First-principles data

Calculations on PuCl3 in P6_3/m ((0001) in-plane biaxial strain of +1.5%) with DFT (PBEsol) yield a lowest zone-center optical phonon frequency (negative if imaginary) of -55.53 cm⁻¹.
Calculations on SnPbHgO2Cl2 in Cm with hybrid DFT (HSE06) yield a computed smallest valence-to-conduction band gap at the same k-point of 2.992 eV.
Calculations on Cs2RbAlF6 in Fm-3m with DFT (r2SCAN) yield a lowest zone-center optical phonon frequency (negative if imaginary) of 63.18 cm⁻¹, a direction-averaged optical dielectric constant of 2.180, an isotropically averaged refractive index n(λ → ∞) of 1.476 and a double refraction (ne − no) of 0.000.
Calculations on K2AgRhF6 in Fm-3m with DFT (LDA) (remark: doubtful) yield a direction-averaged optical dielectric constant of 3.638 and an isotropically averaged refractive index n(λ → ∞) of 1.907.
With MACE-MPA-0 (machine-learned potential), we obtain for Y2LuInO in P4/mmm (at 15 GPa) an atomic volume of 19.0 Å3/atom.
In the lab, unstrained ZnO (zinc blende, F-43m) shows a band gap of 3.27 eV. Calculations on ZnO in F-43m (+2.25% shear strain between [001] and [110]) with AK13 yield a computed bandgap of 1.80 eV.
Calculations on NbZr2C in Cmcm (+3% biaxial strain parallel to (010), zero out-of-plane strain) with DFT (PBEsol) (remark: without LO-TO splitting) yield a highest optical phonon frequency at Γ of 463 cm⁻¹.
Calculations on RbScTe2 in R-3m with HLE17 yield an effective mass of electrons of 1.03 m₀.
Calculations on Zn3WN4 in I-42m (-3% biaxial strain in the (100) plane) with DFT (r2SCAN) yield an elastic strain energy of 14.66 meV per atom and a half-trace of the in-plane stress tensor (compression negative) of -6.462 GPa.
Calculations on Ti6O in P-31m (-1% biaxial strain in the (11-20) plane) with DFT (PBEsol) yield a computed bandgap of 0.00 eV.
Calculations on ordered Ga0.75Al0.25N in I-42m ((001) in-plane biaxial strain of +2.4%) with GFN1-xTB (tight binding) yield an atomic volume of 13.1 Å3/atom.
With DFT (r2SCAN), we obtain for Ta3Mn3Ir3Al2Tl in Imm2 (-1.5% biaxial strain in the (001) plane) a unit-cell parameter a of 4.286 Å, a lattice parameter b of 12.86 Å, a cell length c of 6.277 Å, a theoretical density of 14.81 g cm⁻³, a mean nearest-neighbour distance of 2.596 Å and a smallest first-neighbour distance of aluminum of 2.598 Å.
Calculations on GaAlB2N4 in Amm2 ((001) in-plane biaxial strain of +0.8%) with OFR2 yield a computed bandgap of 3.21 eV.
Calculations on Ta2TiNb3 in R-3m with hybrid DFT (HSE06) yield a density of states within about 0.2 eV of the Fermi energy of 0.769 states/eV per atom, an isotropic shear modulus μ (Hill approximation) of 61.94 GPa, a Hill-averaged Young's modulus of 167.1 GPa, a single-crystal elastic constant C11 of 286.1 GPa, a single-crystal elastic constant C12 of 163.4 GPa and a single-crystal elastic constant C13 of 126.1 GPa.
Calculations on LiSc2TaO6 in R3 ((0001) in-plane biaxial strain of +2.25%) with hybrid DFT (HSE06) (remark: without LO-TO splitting) yield a highest optical phonon frequency at Γ of 743 cm⁻¹.
With BEEF-vdW, we obtain for Mg3STe2 in Imm2 a hole conductivity effective mass (directional harmonic mean) of 0.732 m₀, an isotropic shear modulus μ (Hill approximation) of 15.02 GPa, a Hill-averaged Young's modulus of 39.94 GPa, a Poisson's ratio (Voigt–Reuss–Hill average) of 0.330 and an aggregate compressional wave velocity VP of 4.248 km s⁻¹.
With LC-ωPBE, we obtain for Na2ScInI4Br2 in P-1 a computed smallest valence-to-conduction band gap at the same k-point of 7.483 eV.
Calculations on MgBe2Zn2Te5 in R3m with hybrid DFT (HSE06) yield a computed smallest valence-to-conduction band gap at the same k-point of 2.803 eV.
With PET-MAD-S 1.6 (machine-learned potential), we obtain for BaCa3S4 in Cmmm (+1.5% shear strain between [001] and [100]) an elastic strain energy of 0.896 meV per atom and a shear stress σs of 0.730 GPa.
With SevenNet-l3i5 (machine-learned potential), we obtain for La2Ag2O5 in C2/m (remark: without LO-TO splitting) a highest optical phonon frequency at Γ of 507 cm⁻¹.
With DFT (PBEsol), we obtain for kesterite Cu2ZnGeS4 ((100) in-plane biaxial strain of +3%) an atomic volume of 18.6 Å3/atom.
Calculations on WZnAl2 in I-4m2 (at 5 GPa) with DFT (r2SCAN) yield an atomic volume of 14.1 Å3/atom.
Calculations on Mg4IrCu in I422 (at 10 GPa) with DFT (r2SCAN) yield a computed bandgap of 0.00 eV.
When unstrained VS2 (P-3m1) is measured, the highest zone-centre phonon is 390 cm⁻¹ (powder, 5 K, far-infrared absorption in a CsI pellet). With rVV10, we obtain for VS2 in R3m (-3.6% uniaxial strain along [1-100], other dimensions held) (remark: without LO-TO splitting) a highest optical phonon frequency at Γ of 408 cm⁻¹.
Calculations on Mg3Ga2O6 in R3m with DFT (r2SCAN) yield a theoretical density of 4.218 g cm⁻³, a mean nearest-neighbour distance of 1.950 Å, a unit-cell parameter a of 3.216 Å, a cell length c of 40.67 Å and a Ga-site bond distance averaged over the first neighbor shell of 2.002 Å.
Calculations on GeNi3Si2 in P4mm (constrained to the PtNi3Si2 lattice) with hybrid DFT (HSE06) yield a density of states within about 0.2 eV of the Fermi energy of 0.303 states/eV per atom.
Calculations on anti-La2O3-type Mg3Sb2 (+1.5% strain applied along the [0001] axis) with DFT (PBEsol) (remark: without LO-TO splitting) yield a highest optical phonon frequency at Γ of 243 cm⁻¹.
With SCAN+rVV10, we obtain for GaAl3AsSb3 in P3m1 an atomic volume of 27.6 Å3/atom.
Calculations on BaHgAsH in P4/nmm with mBEEF (remark: doubtful: it relaxed to a cell whose proportions differ from the given one's by over 8%) yield a density of states within about 0.2 eV of the Fermi energy of 0.102 states/eV per atom.
Calculations on HfNb2Mo in P4/mmm ([001], [100] shear strain component = +3%) with DFT (PBEsol) (remark: without LO-TO splitting) yield a highest optical phonon frequency at Γ of 231 cm⁻¹.
When CrO2 (P42/mnm) is measured, the volume is 9.50 Å³/atom (diffraction). With DFT (PBEsol), we obtain for CrO2 in Pa-3 an atomic volume of 8.5 Å3/atom.
Calculations on TaV3Si2C2 in P3m1 with r2SCAN+SOC yield a density of states within about 0.2 eV of the Fermi energy of 0.415 states/eV per atom.